| compound | space group | case | theory | result | measured |
|---|---|---|---|---|---|
| rhombohedral CoCu3Al3 | R3m | +2.4% biaxial strain in the (0001) plane, other dimensions held | DFT-PBEsol | magnetic moment 0.09 μB per atom | - |
| triclinic vanadium(V) oxide arsenate (VAsO5) | P-1 | +3% biaxial strain in the (001) plane | MACE-MPA-0+D3(BJ) (machine-learned potential) | volume 16.4 Å³ per atom | unstrained VAsO5 (P21/c): volume 11.92 Å³/atom (298 K, diffraction) |